Calculated properties

MgZn3O4 (space group I4/mmm) / DFT (LDA) / theoretical smallest direct gap 2.583 eV; vs observed: MgZn3O4 (alloy, P63mc): band gap 3.83 eV (film, optical absorption)
CsH2N (space group Cm), +2% biaxial strain in the (100) plane / DD-PBE0 / theoretical smallest direct gap 4.932 eV
MgZn2S3 (space group P3m1) / DFT-HSE06 / theoretical smallest direct gap 3.425 eV
Mg2Cd5Se7 (space group R3m) / HISS / theoretical smallest direct gap 2.234 eV
La3CuSnSe7 (space group P63), -4.5% uniaxial strain along [11-20] / DFT-r2SCAN / theoretical smallest direct gap 1.400 eV
Sr2OS (space group R-3m) / DFT-HSE06 / theoretical smallest direct gap 3.966 eV
Ag3SiF7 (space group Cm), (100) in-plane biaxial strain of +4.5%, no out-of-plane cell relaxation / DFT-HSE06 / theoretical smallest direct gap 3.380 eV
BaCaGa4O8 (space group Imm2) / DFT-HSE06 / theoretical smallest direct gap 4.931 eV
InGa4Al2As7 (space group R3m), at the lattice parameters of InGa4Al2P7 / PBE0+SOC / theoretical smallest direct gap 2.303 eV
Cd5SSeTe3 (space group R3m), uniaxially strained by +1.6% along [0001] / DD-r2SCANH / theoretical smallest direct gap 1.220 eV
Be2SnGeP4 (space group I-4), -1% (001) biaxial strain / DFT-HSE06 / theoretical smallest direct gap 1.842 eV / energy relative to the unstrained cell 1.944 meV/atom / mean in-plane stress, positive in tension -1.702 GPa
PtO2 (space group P63mc), -2% biaxial strain in the (0001) plane / GW (G₀W₀@r2SCAN) / theoretical smallest direct gap 3.395 eV
cubic MgZrF6 / SCAN / theoretical smallest direct gap 7.606 eV
Ga3AlAs2Sb2 (space group P3m1) / DFT-HSE06 / theoretical smallest direct gap 0.251 eV
Sr2Ag2AsPO8 (space group Amm2), +2% uniaxial strain along [010] / LAK / theoretical smallest direct gap 3.128 eV
RbO2Cl (space group Cmcm) / PBE0 / theoretical smallest direct gap 5.514 eV
CsScGeBr6 (space group P312), external pressure of 1 GPa / DFT-HSE06 / theoretical smallest direct gap 3.786 eV
alpha-SnS / DFT-r2SCAN / theoretical smallest direct gap 1.464 eV; vs observed: smallest direct gap 1.3 eV (orthorhombic)
CsPdO6Br (space group P312) / DFT-HSE06 / theoretical smallest direct gap 3.313 eV
MgCd2ZnTe4 (space group Pmm2) / DD-r2SCANH / theoretical smallest direct gap 2.452 eV
LaNbS4 (space group I41/a) / GW (G₀W₀@PBEsol) / theoretical smallest direct gap 2.325 eV
InAl4P3Sb2 (space group R3m) / DFT-HSE06 / theoretical smallest direct gap 1.208 eV / hole mass (harmonic mean over directions) 0.252 m_e
LiH4WNS4 (space group I-4) / r2SCAN+rVV10 / theoretical smallest direct gap 2.219 eV
chalcopyrite MgSiN2 (space group I-42d), +3% uniaxial strain along [110] / GLLB-SC / theoretical smallest direct gap 6.654 eV; vs observed: MgSiN2 (Pna21): smallest direct gap 6.35 eV (film, optical transmittance)